compound	space group	system	method	remark	result	experiment
ZrTiNi2Si2	R3m	-	HSE06	-	formation energy -0.9 eV per atom	-
dimorphite (tetraarsenic trisulfide)	-	biaxial ε∥ = -0.5%, (001) plane	HSE06+D3	-	lattice constant a 9.306 Å; lattice constant b 8.115 Å; lattice constant c 10.66 Å; density 3.266 g/cm³; mean distance to the nearest neighbour 2.213 Å; shortest distance from S to its first shell of neighbours 2.209 Å	As4S3 (Pnma): a = 11.21, b = 9.9, c = 6.58 Å (diffraction, on the paper's own axes); unstrained As4S3 (α-dimorphite, Pnma): density = 3.57 g/cm³ (X-ray density, X-ray diffraction)
MgHgS2	P3m1	at 2 GPa	r2SCAN	-	lattice constant a 4.064 Å; lattice constant c 6.595 Å; density 5.088 g/cm³; mean distance to the nearest neighbour 2.458 Å; mean distance from the Mg site to its 4 nearest neighbours 2.439 Å	-
Sc2MnPt9	I4/mmm	I4/mmm-ordered, unlike-pair fraction 67%	PET-OMat-S (machine-learned potential)	not the ground state	formation energy -0.8 eV per atom	-
LiCu3	Pm-3m	-	LDA	-	volume 11 Å³ per atom	-
MnRu3Co2	Amm2	-	r2SCAN	-	volume 12 Å³ per atom	-
Fe4Cu3Pt2	Imm2	-	MACE-MPA-0 (machine-learned potential)	-	formation energy 0.0 eV per atom	-
theta-tantalum(III) nitride	-	biaxial ε∥ = -1.2%, (10-10) plane	r2SCAN	-	lattice constant c 2.850 Å; density 15.30 g/cm³; mean distance to the nearest neighbour 2.206 Å; shortest distance from Ta to its first shell of neighbours 2.206 Å; longest distance from Ta to its first shell of neighbours 2.221 Å; strain normal to the (10-10) plane 0.649 %	TaN (WC type, P-6m2): c = 2.88 Å (prepared at high pressure); unstrained TaN (phase not stated): density = 14.1 g/cm³ (X-ray density)
cinnabar (mercury(II) sulfide)	-	at 0.5 GPa	optPBE-vdW	-	electron effective mass 0.73 electron masses	HgS (β, F-43m) at ambient pressure: electron mass = 0.028 m_e
Cr5Cu	P4/mmm	-	r2SCAN+rVV10	-	formation energy 0.4 eV per atom	-
NbF5 (niobium(V) fluoride)	P4/n	at 1.5 GPa	r2SCAN+D3(BJ)	-	volume 13 Å³ per atom	NbF5 (C2/m) at ambient pressure: volume = 14.72 Å³/atom (diffraction)
WPd2NiGe2	P-4m2	at 3 GPa	PBEsol	-	calculated band gap 0.0 eV	-
SnGe4C	Cm	-	PBEsol	-	density of states within about 0.2 eV of the Fermi level 0.097 states/eV per atom	-
V2MoTe6	P-6m2	-	rev-vdW-DF2	-	largest spin moment on one atom 0.878 μB	-
Na2H4InO4F	P4/nmm	-	SevenNet-l3i5+D3(BJ) (machine-learned potential)	-	shear modulus (Hill average) 11.95 GPa; Young's modulus (Hill average) 31.77 GPa; elastic constant C11 50.89 GPa; elastic constant C12 31.94 GPa; elastic constant C13 25.54 GPa; elastic constant C33 30.01 GPa	-
K2Te5	C2/m	-	MACE-MPA-0 (machine-learned potential)	-	lowest optical phonon at the zone centre (negative if imaginary) 28.35 cm⁻¹	-
V4ZnC2As	P-6m2	+1.5% [11-20] uniaxial strain, lateral dimensions fixed	r2SCAN+D3(BJ)-ATM	-	density of states within about 0.2 eV of the Fermi level 0.519 states/eV per atom; energy relative to the unstrained cell 2.845 meV/atom; uniaxial stress, positive in tension 4.959 GPa	-
BaCaAg2As2	P-3m1	-	r2SCAN	-	calculated smallest direct gap 0.250 eV	-
C2H6Zn	P21/c	at 1 GPa	rVV10	doubtful	hole mass (harmonic mean over directions) 1.821 m_e	-
C6H13ClN2	Cmc21	at 1 GPa	HSE06+D3(BJ)	without LO-TO splitting	highest zone-center phonon 3201 cm⁻¹	-
CuHf2Sb3	P-4m2	-	r2SCAN	-	lattice constant a 3.904 Å; lattice constant c 8.547 Å; density 10.02 g/cm³; mean distance to the nearest neighbour 2.870 Å	a = 3.922, c = 8.595 Å (diffraction)
NaAc2FeO6	Fm-3m	-	optB88-vdW	not the ground state	magnetic moment 0.3 μB per atom	-
CsTl2NbTe4	I-42m	-	HSE06	-	calculated band gap 2.3 eV	-
LaSeI	Pnma	-	HSE06	-	calculated smallest direct gap 3.899 eV	-
Fe3Al	Fm-3m	-	PBEsol	-	volume 11 Å³ per atom	-
Ba2SrS3	P-3m1	-	PBEsol	-	hole mass (harmonic mean over directions) 0.538 m_e; shear modulus (Hill average) 28.15 GPa; Young's modulus (Hill average) 70.75 GPa; elastic constant C11 82.88 GPa; elastic constant C12 26.50 GPa	-
BaBiF6	R-3m	at 4 GPa	r2SCAN+rVV10	-	calculated band gap 0.0 eV	-
Au6GaBi	Pmm2	-	HSE06	-	calculated band gap 0.0 eV	-
FeCu7	Fm-3m	-	MACE-MPA-0 (machine-learned potential)	-	lowest optical phonon at the zone centre (negative if imaginary) 100.7 cm⁻¹	-
Ca2OsBiO6	R-3	biaxial ε∥ = -1%, (0001) plane	LDA	-	magnetic moment 0.3 μB per atom	-
LiIBr2	P63/mmc	-	r2SCAN	-	hole mass (harmonic mean over directions) 1.146 m_e	-
Ti2ZnN MAX phase	-	sheared by +2.25% between the [0001] and [11-20] axes	r2SCAN+rVV10	-	density of states within about 0.2 eV of the Fermi level 0.493 states/eV per atom	-